hexagonal Li2O2 in P63/mmc | HSE06 | calculated bandgap energy: 4.5 eV [experiment: optical gap = 3.0 eV (powder, 295 K, UV/Vis diffuse reflectance)]
PbHf(BO3)2 in R-3 | HSE06 | calculated bandgap energy: 5.6 eV
monoclinic TlPb<sub>2</sub>InSe<sub>4</sub> in C2/m, monoclinic | r2SCAN, of the electrons alone, at long wavelengths | refractive index anisotropy (Δn): 0.312 | refractive index (RI): 3.410
orthorhombic CuPS in Pnma, orthorhombic | r2SCAN+rVV10 | formation energy from the elements: -0.3 eV per atom
monoclinic Ga<sub>7</sub>AlSb<sub>4</sub>As<sub>4</sub> in P2, monoclinic | r2SCAN+rVV10 | magnetic moment per atom: 0.0 μ_B/atom
tetragonal BaPt<sub>2</sub>Be<sub>2</sub> in I4/mmm, tetragonal | r2SCAN | magnetic moment per atom: 0.0 μ_B/atom
M-yttrium niobate | HSE06 | calculated bandgap energy: 5.2 eV [experiment: optical gap = 4.4 eV (luminescence excitation spectrum)]
monoclinic SrLaTiN<sub>3</sub> in C2/c, monoclinic | r2SCAN with the gap of HSE06, with independent particles | extinction coefficient κ of the film at a wavelength of 532 nm: 0.00 | film n at 532 nm: 2.82
tetragonal aluminum antimonate in I4<sub>1</sub>md, tetragonal, temperature: 300 | r2SCAN | r2SCAN-BTE phonon thermal conductivity at 300 K, maximised over all directions: 31.66 W/m·K | r2SCAN-BTE orientationally averaged lattice thermal conductivity at 300 K in the isotopically pure limit: 29.72 W/m·K | 4-phonon to total scattering rate ratio for heat-carrying modes (phonon BTE, r2SCAN, 300 K): 2.0 % | κ-weighted median phonon MFP (r2SCAN, BTE, 300 K): 84.6 nm | aa component of the lattice thermal conductivity tensor at 300 K (BTE with r2SCAN force constants): 28.42 W/m·K | component of the lattice thermal conductivity tensor along b at 300 K (DFT-r2SCAN, BTE): 28.42 W/m·K
rhombohedral LaSm<sub>2</sub>Th<sub>4</sub>N<sub>7</sub> in R-3m, rhombohedral | r2SCAN | spectral width of the transparent region above the lowest plasmon frequency: 0.44 eV | width of the spectral range with hyperbolic behavior: 0.00 eV | chroma √(a*² + b*²): 52 | CIELAB L*: 44 | redness (a*): 52 | CIE b*: 0.0
triclinic Ba<sub>7</sub>SrCaSi<sub>12</sub>O<sub>15</sub>(CN<sub>2</sub>)<sub>6</sub>N<sub>8</sub> in P1, triclinic | PBE0 | calculated bandgap energy: 5.6 eV
BaSn4 in Cmcm | r2SCAN | formation energy from the elements: -0.3 eV per atom
cubic Sn<sub>3</sub>W<sub>2</sub>O<sub>9</sub> in P2<sub>1</sub>3, cubic | r2SCAN | magnetic moment per atom: 0.0 μ_B/atom
tetragonal Li<sub>2</sub>CaSnS<sub>4</sub> in I-42m, tetragonal | r2SCAN+rVV10 | ρ: 2.97 g/cc | energy relative to competing phases: 46 meV/atom | atomisation energy per atom: 4.03 eV per atom
trigonal Sc<sub>3</sub>Zr<sub>5</sub>N in P3m1, trigonal | r2SCAN | degree of current spin polarization (negative when minority-spin dominated): -25 % | ω<sub>p</sub>,min over all directions: 1.72 eV | plasma frequency maximized over polarization directions: 2.63 eV | ρλ product: 26.8 10⁻¹⁶ Ω m² | resistivity × electron MFP, best axis: 16.3 10⁻¹⁶ Ω m² | product of bulk resistivity and mean free path along the least favourable axis: 39.3 10⁻¹⁶ Ω m²
MgSc3CO3 in Pm-3m | r2SCAN, for the best-conducting or the mean polarisation | lowest plasmon energy (best-conducting or mean polarization): 1.87 eV